First-principles data

FeSi-type RuSi; DFT-PBE; lattice constant a 4.736 Å; density 8.076 g/cm³; mean distance to the nearest neighbour 2.392 Å [experiment: a = 4.703 Å (FeSi type), density = 8.3 g/cm³ (cubic, T^4)]
NiCoHfY (Pmc2₁, No. 26), +2.4% uniaxial strain parallel to [100]; DFT-PBE; lattice constant a 4.326 Å; lattice constant b 5.094 Å; lattice constant c 6.478 Å; density 8.957 g/cm³; mean distance to the nearest neighbour 2.630 Å; shortest distance from Ni to its first shell of neighbours 2.615 Å
ZnN₂O₆ (Pa3̄, No. 205); DFT-PBEsol; lattice constant a 7.495 Å; density 2.988 g/cm³; mean distance to the nearest neighbour 1.354 Å; shortest distance from N to its first shell of neighbours 1.259 Å; longest distance from N to its first shell of neighbours 1.259 Å
paraelectric LiNbO3 (R-3c); DFT-PBEsol; lattice constant a 5.183 Å; lattice constant c 13.65 Å; density 4.638 g/cm³; mean distance to the nearest neighbour 1.970 Å; shortest distance from Nb to another atom 1.981 Å [experiment: a = 5.138, c = 13.499 Å (diffraction); LiNbO3 (R3c): density = 4.6 g/cm³]
Mn3Fe5 (Cmm2); DFT-PBEsol; lattice constant a 2.761 Å; lattice constant b 3.920 Å; lattice constant c 15.84 Å; density 8.602 g/cm³; mean distance to the nearest neighbour 2.389 Å; shortest distance from Fe to its first shell of neighbours 2.397 Å
In₃Ag₃Ni₄ (P2/m, No. 10), (100) plane strained biaxially by +2.25%; DFT-PBE; lattice constant a 5.226 Å; lattice constant b 4.496 Å; lattice constant c 7.607 Å; density 8.388 g/cm³; mean distance to the nearest neighbour 2.604 Å; shortest distance from Ni to its first shell of neighbours 2.560 Å
ordered Na₀.₇₅Li₀.₂₅FeO₂ (P1, No. 1); DFT-PBE; lattice constant a 5.356 Å; lattice constant b 5.670 Å; lattice constant c 6.944 Å; density 3.365 g/cm³; mean distance to the nearest neighbour 1.952 Å
hexagonal In₂ZnS₄ (P6₃mc, No. 186), -1% uniaxial strain parallel to [11̄00]; PBE+D3(BJ); lattice constant a 3.858 Å; lattice constant c 24.42 Å; density 4.437 g/cm³; mean distance to the nearest neighbour 2.441 Å; shortest distance from S to its first shell of neighbours 2.298 Å; longest distance from S to its first shell of neighbours 2.714 Å [experiment: unstrained In2ZnS4 (layered hexagonal): density = 4.38 g/cm³; unstrained In2ZnS4 (polytype IIb, P63mc): a = 3.85, c = 24.68 Å (300 K)]
GaInZn₃O₆ (R3m, No. 160); DFT-PBE; lattice constant a 3.332 Å; lattice constant c 41.96 Å; density 5.887 g/cm³; mean distance to the nearest neighbour 1.999 Å; shortest distance from Ga to its first shell of neighbours 1.924 Å; longest distance from Ga to its first shell of neighbours 2.001 Å
Ni₃TeO₆ (R3, No. 146); DFT-PBEsol; lattice constant a 5.068 Å; lattice constant c 13.75 Å; density 6.511 g/cm³; mean distance to the nearest neighbour 1.987 Å; shortest distance from Ni to its first shell of neighbours 1.994 Å; longest distance from Ni to its first shell of neighbours 2.123 Å [experiment: a = 5.103, c = 13.755 Å (diffraction)]
ScYSi₂O₇ (C2, No. 5), (001) plane strained biaxially by +1%; DFT-PBE; lattice constant a 6.818 Å; lattice constant b 8.864 Å; lattice constant c 4.692 Å; density 3.619 g/cm³; mean distance to the nearest neighbour 1.744 Å; shortest distance from Si to its first shell of neighbours 1.640 Å
monoclinic CoSb₂ (P2₁/c, No. 14), (001) plane strained biaxially by +1%; DFT-PBEsol; lattice constant a 6.503 Å; lattice constant b 6.385 Å; lattice constant c 6.472 Å; density 8.451 g/cm³; mean distance to the nearest neighbour 2.513 Å; shortest distance from Co to its first shell of neighbours 2.484 Å [experiment: CoSb2 (P21/c): a = 6.508, b = 6.388, c = 6.543 Å (powder, on the paper's own axes); unstrained CoSb2 (P21/c): density = 8.34 g/cm³ (300 K)]
HgSiCSe, atomically thin sheet; DFT-PBE; lattice constant a 3.845 Å; mean distance to the nearest neighbour 2.084 Å; height between the outermost atoms 3.290 Å; shortest distance from Hg to its first shell of neighbours 2.243 Å; longest distance from Hg to its first shell of neighbours 2.243 Å
NbTiCrN₃ (P3m1, No. 156); DFT-PBE; lattice constant a 3.030 Å; lattice constant c 14.70 Å; density 6.672 g/cm³; mean distance to the nearest neighbour 2.116 Å; shortest distance from Cr to its first shell of neighbours 2.064 Å; longest distance from Cr to its first shell of neighbours 2.110 Å
SnCuAu₂ (P6̄m2, No. 187); DFT-PBEsol; lattice constant a 3.791 Å; lattice constant c 6.243 Å; density 12.31 g/cm³; mean distance to the nearest neighbour 2.647 Å
BaSnHf2O6 (Pmm2), +1.6% biaxial strain in the (001) plane; DFT-r2SCAN; lattice constant a 4.210 Å; lattice constant b 8.418 Å; lattice constant c 4.121 Å; density 8.061 g/cm³; mean distance to the nearest neighbour 2.171 Å; shortest distance from O to its first shell of neighbours 2.003 Å
CuSr₂O₃ (Immm, No. 71), -1.5% uniaxial strain parallel to [010]; DFT-r2SCAN; lattice constant a 3.526 Å; lattice constant b 3.873 Å; lattice constant c 12.70 Å; density 5.492 g/cm³; mean distance to the nearest neighbour 2.140 Å; shortest distance from Cu to its first shell of neighbours 1.937 Å [experiment: CuSr2O3 (Immm): a = 3.503, b = 3.916, c = 12.716 Å (diffraction, on the paper's own axes)]
ordered Sn₀.₅GeSi₁.₅N₄ (Pm, No. 6); DFT-r2SCAN; lattice constant a 7.869 Å; lattice constant b 3.046 Å; lattice constant c 7.974 Å; density 4.561 g/cm³; mean distance to the nearest neighbour 1.772 Å; β of the conventional cell 118.7 °
Sn₂NiCuAg₄ (P4̄m2, No. 115); DFT-PBEsol; lattice constant a 4.146 Å; lattice constant c 7.639 Å; density 10.01 g/cm³; mean distance to the nearest neighbour 2.739 Å
RuNi (P3m1); DFT-PBE; lattice constant a 2.659 Å; lattice constant c 12.29 Å; density 10.58 g/cm³; mean distance to the nearest neighbour 2.541 Å
PbCdPt₂Ce₂ (Cm, No. 8), (001) plane strained biaxially by +3%; DFT-PBE; lattice constant a 12.68 Å; lattice constant b 4.670 Å; lattice constant c 5.283 Å; density 10.65 g/cm³; mean distance to the nearest neighbour 2.844 Å; shortest distance from Ce to its first shell of neighbours 2.779 Å
SnNiCu₂ (Amm2, No. 38), +2.25% uniaxial strain parallel to [100]; DFT-PBEsol; lattice constant a 4.348 Å; lattice constant b 5.390 Å; lattice constant c 9.148 Å; density 9.433 g/cm³; mean distance to the nearest neighbour 2.560 Å; shortest distance from Cu to its first shell of neighbours 2.510 Å
Au (Fm-3m), at 2 GPa; DFT-PBEsol; lattice constant a 4.067 Å; density 19.45 g/cm³; mean distance to the nearest neighbour 2.876 Å; shortest distance from Au to its first shell of neighbours 2.876 Å; longest distance from Au to its first shell of neighbours 2.876 Å; change in volume -1.092 % [experiment: Au (Fm-3m) at ambient pressure: density = 19.3 g/cm³ (pure); Au (fcc, Fm-3m) at ambient pressure: a = 4.079 Å (298 K, X-ray diffraction)]
BaPCl (Cc, No. 9), (001) plane strained biaxially by -2%; DFT-r2SCAN; lattice constant a 9.260 Å; lattice constant b 4.742 Å; lattice constant c 9.379 Å; density 3.698 g/cm³; mean distance to the nearest neighbour 2.558 Å; shortest distance from Cl to its first shell of neighbours 2.249 Å
NiAs-type MoN (P63/mmc); DFT-PBE; lattice constant a 2.858 Å; lattice constant c 5.689 Å; density 9.074 g/cm³; mean distance to the nearest neighbour 2.178 Å; shortest distance from Mo to its first shell of neighbours 2.178 Å; longest distance from Mo to its first shell of neighbours 2.178 Å [experiment: MoN (phase not stated): density = 9180 kg/m³, or 9.18 g/cm³]
ZrTaN₂ (P3m1, No. 156), external pressure of 1.5 GPa; DFT-PBE; lattice constant a 3.309 Å; lattice constant c 5.966 Å; density 8.810 g/cm³; mean distance to the nearest neighbour 2.037 Å; shortest distance from Ta to its first shell of neighbours 1.978 Å; longest distance from Ta to its first shell of neighbours 2.090 Å
MoTaN₂ (P6̄m2, No. 187), external pressure of 6 GPa; DFT-r2SCAN; lattice constant a 2.894 Å; lattice constant c 5.695 Å; density 12.26 g/cm³; mean distance to the nearest neighbour 2.195 Å; mean distance from the Mo site to its 6 nearest neighbours 2.195 Å
SnTiPbSrO₆ (R3m, No. 160), -1.5% uniaxial strain parallel to [0001]; DFT-PBE; lattice constant a 5.723 Å; lattice constant c 13.86 Å; density 7.064 g/cm³; mean distance to the nearest neighbour 2.135 Å; shortest distance from Sr to its first shell of neighbours 2.793 Å; longest distance from Sr to its first shell of neighbours 2.887 Å
ordered In₀.₅Ga₀.₅S₀.₂₅Se₀.₇₅ (P3m1, No. 156); PBE+D3(BJ); lattice constant a 3.847 Å; lattice constant c 16.29 Å; density 5.073 g/cm³; mean distance to the nearest neighbour 2.541 Å; shortest distance from S to its first shell of neighbours 2.424 Å; longest distance from S to its first shell of neighbours 2.424 Å
HfSiO₄ (P3̄m1, No. 164); DFT-PBE; lattice constant a 5.584 Å; lattice constant c 10.25 Å; density 3.248 g/cm³; mean distance to the nearest neighbour 1.759 Å [experiment: HfSiO4 (hafnon, zircon type, I41/amd): density = 6.976 g/cm³ (from X-ray cell)]
Mg₃YSi₂ (P6/mmm, No. 191); DFT-PBEsol; lattice constant a 5.713 Å; lattice constant c 4.282 Å; density 2.991 g/cm³; mean distance to the nearest neighbour 2.802 Å; shortest distance from Mg to its first shell of neighbours 2.703 Å; longest distance from Mg to its first shell of neighbours 2.856 Å
Y₂GaN₃ (P3m1, No. 156); DFT-PBEsol; lattice constant a 3.536 Å; lattice constant c 8.710 Å; density 5.099 g/cm³; mean distance to the nearest neighbour 2.098 Å